Calculated properties

Task: estimate the PBE result for CaMnSe2 (I4_1/amd, #141).
Answer: G_VRH 30.14 GPa, isotropic Young's modulus in the Voigt–Reuss–Hill (VRH) scheme 76.72 GPa, VRH Poisson's ratio 0.273, longitudinal sound speed in the polycrystalline material 4.604 km s⁻¹ and polycrystalline shear wave velocity 2.573 km s⁻¹

Task: estimate the PET-OMat-S (machine-learned potential) result for NbSiC2 (P3m1, #156).
Answer: G_VRH 59.07 GPa, isotropic Young's modulus in the Voigt–Reuss–Hill (VRH) scheme 160.3 GPa, single-crystal elastic constant C11 312.6 GPa, single-crystal elastic constant C12 107.2 GPa, single-crystal elastic constant C13 119.3 GPa and single-crystal elastic constant C33 368.4 GPa

Q: What does PET-OMat-S (machine-learned potential) give for LaCrAsS (P4/nmm, #129)?
A: The G_VRH is 14.38 GPa, the isotropic Young's modulus in the Voigt–Reuss–Hill (VRH) scheme is 38.70 GPa, the VRH Poisson's ratio is 0.346, the longitudinal sound speed in the polycrystalline material is 3.418 km s⁻¹, the polycrystalline shear wave velocity is 1.660 km s⁻¹ and the θD from elastic constants is 193.3 K.

Task: estimate the PET-OMat-S+D3(BJ) (machine-learned potential) result for SiSSe (P3m1, #156).
Answer: G_VRH 25.52 GPa, isotropic Young's modulus in the Voigt–Reuss–Hill (VRH) scheme 65.55 GPa, single-crystal elastic constant C11 158.9 GPa, single-crystal elastic constant C12 42.27 GPa, single-crystal elastic constant C13 24.32 GPa and single-crystal elastic constant C33 45.19 GPa

Q: What does PBEsol give for Ga3SbAs2 (P3m1, #156)?
A: The G_VRH is 35.49 GPa, the isotropic Young's modulus in the Voigt–Reuss–Hill (VRH) scheme is 89.22 GPa, the single-crystal elastic constant C11 is 111.8 GPa, the single-crystal elastic constant C12 is 39.45 GPa, the single-crystal elastic constant C13 is 30.52 GPa and the single-crystal elastic constant C33 is 126.6 GPa.

Q: What does rev-vdW-DF2 give for lead zirconate (PbZrO3) (P4mm, #99) (in the PbTiO3 lattice)?
A: The G_VRH is 68.37 GPa, the isotropic Young's modulus in the Voigt–Reuss–Hill (VRH) scheme is 185.5 GPa, the single-crystal elastic constant C11 is 328.6 GPa, the single-crystal elastic constant C12 is 130.4 GPa, the single-crystal elastic constant C13 is 176.9 GPa and the single-crystal elastic constant C33 is 311.5 GPa.

Q: What does SevenNet-l3i5 (machine-learned potential) give for Li2Sn2O5 (Ccc2, #37)?
A: The G_VRH is 19.27 GPa, the isotropic Young's modulus in the Voigt–Reuss–Hill (VRH) scheme is 50.77 GPa, the VRH Poisson's ratio is 0.318, the longitudinal sound speed in the polycrystalline material is 4.314 km s⁻¹, the polycrystalline shear wave velocity is 2.230 km s⁻¹ and the θD from elastic constants is 296.4 K.

Q: What does PET-OMAD-S (machine-learned potential) give for SnSi7C8 (P3m1, #156)?
A: The G_VRH is 152.9 GPa, the isotropic Young's modulus in the Voigt–Reuss–Hill (VRH) scheme is 365.2 GPa, the single-crystal elastic constant C11 is 423.8 GPa, the single-crystal elastic constant C12 is 107.8 GPa, the single-crystal elastic constant C13 is 59.47 GPa and the single-crystal elastic constant C33 is 493.3 GPa.

Q: What does EAM (force field) give for CoCuAl3 (P3m1, #156)?
A: The G_VRH is 15.60 GPa, the isotropic Young's modulus in the Voigt–Reuss–Hill (VRH) scheme is 44.25 GPa, the single-crystal elastic constant C11 is 112.9 GPa, the single-crystal elastic constant C12 is 97.33 GPa, the single-crystal elastic constant C13 is 64.94 GPa and the single-crystal elastic constant C33 is 128.4 GPa.

Task: estimate the MACE-MPA-0 (machine-learned potential) result for InAuSb2 (P-4m2, #115).
Answer: G_VRH 7.40 GPa, isotropic Young's modulus in the Voigt–Reuss–Hill (VRH) scheme 21.00 GPa, single-crystal elastic constant C11 64.17 GPa, single-crystal elastic constant C12 26.01 GPa, single-crystal elastic constant C13 39.55 GPa and single-crystal elastic constant C33 47.87 GPa

Q: What does PET-OMat-S (machine-learned potential) give for SrAsFeReO6 (R3, #146)?
A: The G_VRH is 14.35 GPa, the isotropic Young's modulus in the Voigt–Reuss–Hill (VRH) scheme is 40.29 GPa, the single-crystal elastic constant C11 is 112.3 GPa, the single-crystal elastic constant C12 is 91.88 GPa, the single-crystal elastic constant C13 is 40.44 GPa and the single-crystal elastic constant C33 is 86.87 GPa.

Task: estimate the PET-OMAD-S+D3(BJ) (machine-learned potential) result for Sb2Te2ClI (P3m1, #156).
Answer: G_VRH 14.34 GPa, isotropic Young's modulus in the Voigt–Reuss–Hill (VRH) scheme 37.41 GPa, single-crystal elastic constant C11 51.05 GPa, single-crystal elastic constant C12 25.77 GPa, single-crystal elastic constant C13 22.92 GPa and single-crystal elastic constant C33 43.23 GPa

Task: estimate the PBEsol result for Sr4RhTaO8 (C2/m, #12).
Answer: G_VRH 75.96 GPa and isotropic Young's modulus in the Voigt–Reuss–Hill (VRH) scheme 192.7 GPa

Q: What does PET-OMAD-S (machine-learned potential) give for Pd2GeSi (P2_1, #4) (remark: doubtful: it relaxed to a cell whose proportions differ from the given one's by over 8%)?
A: The G_VRH is 29.95 GPa, the isotropic Young's modulus in the Voigt–Reuss–Hill (VRH) scheme is 84.10 GPa, the VRH Poisson's ratio is 0.404, the longitudinal sound speed in the polycrystalline material is 4.588 km s⁻¹, the polycrystalline shear wave velocity is 1.843 km s⁻¹ and the θD from elastic constants is 253.3 K.

Q: What does EAM (force field) give for AgCu2Al2 (R3m)?
A: The G_VRH is 34.81 GPa, the isotropic Young's modulus in the Voigt–Reuss–Hill (VRH) scheme is 94.71 GPa, the single-crystal elastic constant C11 is 174.1 GPa, the single-crystal elastic constant C12 is 90.57 GPa, the single-crystal elastic constant C13 is 79.40 GPa and the single-crystal elastic constant C33 is 172.5 GPa.

Q: What does PBEsol give for BP (R-3m)?
A: The G_VRH is 154.4 GPa, the isotropic Young's modulus in the Voigt–Reuss–Hill (VRH) scheme is 352.1 GPa, the single-crystal elastic constant C11 is 395.1 GPa, the single-crystal elastic constant C12 is 67.65 GPa and the single-crystal elastic constant C13 is 37.44 GPa.
As measured, BP (F-43m) has a shear modulus of 136 GPa and a Young's modulus of 362 GPa (polycrystal, nanoindentation).